Simulation summary

formula  symmetry  observed  functional  remark  result
sodium chlorate (NaClO$_3$)  P2$_1$3, No. 198  a = 6.576 Å (295 K)  vdW-DF-cx  -  length of lattice vector a 6.617 Å
carobbiite (potassium fluoride)  -  a = 5.347 Å (298 K)  r2SCAN meta-GGA  -  length of lattice vector a 5.318 Å
iron diiodide (FeI$_2$)  P$\bar{3}$m1, No. 164  a = 4.048, c = 6.764 Å (CdI2 type)  r2SCAN+D3  D3 may have made this false  length of lattice vector a 4.032 Å; unit-cell edge length c 6.741 Å
β-AgI  P63mc  a = 4.59 Å (hP4)  DFT (PBE)  -  length of lattice vector a 4.684 Å; unit-cell edge length c 7.659 Å
1T-nickel ditelluride  P$\bar{3}$m1, No. 164  a = 3.869, c = 5.308 Å (melonite, cadmium iodide type)  RPBE  -  length of lattice vector a 3.923 Å; unit-cell edge length c 5.508 Å
spinel-type dipotassium tetracyanozincate  -  a = 12.54 Å (spinel)  HSEsol  -  length of lattice vector a 12.457 Å
yttrium tritelluride (YTe$_3$)  Cmcm, No. 63  -  r2SCAN0  -  length of lattice vector a 4.297 Å; b lattice parameter 26.103 Å; unit-cell edge length c 4.319 Å
C15 ZrFe$_2$  -  a = 7.074 Å (C15 Laves, polycrystal, X-ray diffraction)  PBE0  -  length of lattice vector a 7.219 Å
Li2SiO3  Cmc21  a = 9.394, b = 5.404, c = 4.649 Å (298 K, diffraction, on the paper's own axes)  r2SCANh  -  length of lattice vector a 9.334 Å; b lattice parameter 5.351 Å; unit-cell edge length c 4.651 Å
hcp technetium  P6$_3$/mmc, No. 194  a = 2.735, c = 4.388 Å (hcp)  PBE+D3  -  length of lattice vector a 2.730 Å; unit-cell edge length c 4.368 Å
La2Ti2O7  P21  a = 7.81, b = 5.55, c = 13.02 Å (X-ray diffraction, on the paper's own axes)  r2SCAN+D4  -  length of lattice vector a 7.772 Å; b lattice parameter 5.548 Å; unit-cell edge length c 13.031 Å; interaxial angle β 98.60 °
KNb3O8  Cmcm  a = 3.799, b = 21.16, c = 8.903 Å (diffraction, on the paper's own axes)  r2SCAN0  -  length of lattice vector a 3.775 Å; b lattice parameter 21.267 Å; unit-cell edge length c 8.899 Å
BaCuTeF  P4/nmm, No. 129  a = 4.43, c = 9.371 Å (cell quoted from ICSD entry 245624)  HSE06 hybrid DFT  -  length of lattice vector a 4.426 Å; unit-cell edge length c 9.505 Å
M-type hexaferrite BaM  -  a = 5.8, c = 23.18 Å (diffraction)  HSE06 hybrid DFT  -  length of lattice vector a 5.890 Å; unit-cell edge length c 23.167 Å
Tl$_2$Hg$_3$Te$_4$  C2/c, No. 15  -  B3LYP  it relaxed far from the starting structure  length of lattice vector a 13.992 Å; b lattice parameter 7.419 Å; unit-cell edge length c 16.518 Å; interaxial angle β 109.23 °
CsCl-type LuIr  -  a = 3.33 Å (diffraction)  MS2  -  length of lattice vector a 3.318 Å